| crystal | symmetry | case | method | remark | ω_max(Γ) [cm⁻¹] | experiment |
|---|---|---|---|---|---|---|
| Pt2Mo-type VNi2 | Immm | under uniaxial strain of +3% in the [001] direction | HSE06 | without LO-TO splitting | 279 | - |
| trigonal BaCaAg2As2 | P-3m1 | - | r2SCAN | without LO-TO splitting | 199 | - |
| tetragonal LuCoPO | P4/nmm | ε_biax = +1.5% in the (001) plane, all other strains zero | r2SCAN | without LO-TO splitting | 550 | - |
| In4P2BiSb | P-4m2 | - | r2SCAN | without LO-TO splitting | 292 | - |
| tetragonal Fr2KH3 | I4/mmm | - | PET-MAD-S 1.6 (machine-learned potential) | without LO-TO splitting | 617 | - |
| trigonal CsPbBiF6 | P312 | - | r2SCAN | without LO-TO splitting | 416 | - |
| monoclinic Zr3NbPd8 | C2/m | - | r2SCAN | without LO-TO splitting | 202 | - |
| monoclinic Mg3Zn2O5 | C2/m | under biaxial strain of +1.5% in the (010) plane | rigid-ion Morse (force field) | without LO-TO splitting | 645 | - |
| MgThBr6 | C2/m | - | r2SCAN+D3(BJ) | without LO-TO splitting | 251 | - |
| trigonal TlCdRhF6 | P312 | - | PBEsol | without LO-TO splitting | 496 | - |
| monoclinic Te4AsP3Se2 | Cm | - | rVV10 | without LO-TO splitting | 281 | - |
| tetragonal HfIn2Zn | I-4m2 | - | HSE06 | without LO-TO splitting | 173 | - |
| BeCdSi2As4 | I-4 | -1.5% uniaxial strain along [001] | PBEsol | without LO-TO splitting | 477 | - |
| tetragonal MgScPt | I4mm | in the unit cell of MgScNi | r2SCAN | without LO-TO splitting | 314 | - |
| tetragonal BaPtSnGe2 | I4mm | - | HSE06 | without LO-TO splitting | 191 | - |
| rhombohedral CdAt2 | R-3m | under an applied pressure of 1.5 GPa | optB88-vdW | without LO-TO splitting | 124 | - |
| ω-iron | - | - | HSE03 | without LO-TO splitting | 248 | - |
| tetragonal InAl2N3 | I-4m2 | under biaxial strain of -0.5% in the (001) plane | PBEsol | without LO-TO splitting | 723 | - |
| monoclinic Cd4MgZnSe5Te | Cm | under biaxial strain of -3% in the (001) plane | r2SCAN | without LO-TO splitting | 314 | - |
| monoclinic CaClI | C2/m | under uniaxial strain of +1.5% in the [001] direction | PBEsol+D3 | without LO-TO splitting | 246 | - |
| cubic tungsten | Pm-3n | under biaxial strain of -1.5% in the (001) plane | PBEsol | without LO-TO splitting | 273 | - |
| monoclinic Ga3AlN2As2 | Cm | in the unit cell of Ga3AlN2P2 | PBEsol | without LO-TO splitting | 587 | - |
| rhombohedral Sb4Se3 | R-3m | under uniaxial strain of -1% in the [1-100] direction | rev-vdW-DF2 | without LO-TO splitting | 188 | - |
| rhombohedral silver indium selenide | R-3m | ε_biax = +1.5% in the (11-20) plane, all other strains zero | r2SCAN | without LO-TO splitting | 173 | unstrained AgInSe2 (I-42d): highest zone-centre phonon = 219 cm⁻¹ (single crystal, polarised far-infrared reflectivity at room temperature) |
| orthorhombic SrAlGaPo4 | I222 | - | HSE06 | without LO-TO splitting | 293 | - |
| rhombohedral LaNiAgGa | R3m | in the unit cell of LaNiCuGa | PBEsol | without LO-TO splitting | 241 | - |
| InAl5As3Bi3 | P3m1 | on the lattice of InAl5As3Sb3 | PBEsol | without LO-TO splitting | 370 | - |
| NO2 | P-1 | - | rVV10 | without LO-TO splitting | 1646 | NO2 (Im-3): highest zone-centre phonon = 1724 cm⁻¹ (Raman) |
| monoclinic stannane | C2/c | under an applied pressure of 3 GPa | PET-OMat-S+D3(BJ) (machine-learned potential) | without LO-TO splitting | 1907 | - |
| monoclinic BeCdSn2SbAs3 | Cm | - | SG4 | without LO-TO splitting | 507 | - |
| monoclinic Ta3NbAs4Se4 | Pm | - | PBEsol | without LO-TO splitting | 302 | - |
| tetragonal La4Ga2O | I4/mmm | - | HSE03 | without LO-TO splitting | 365 | - |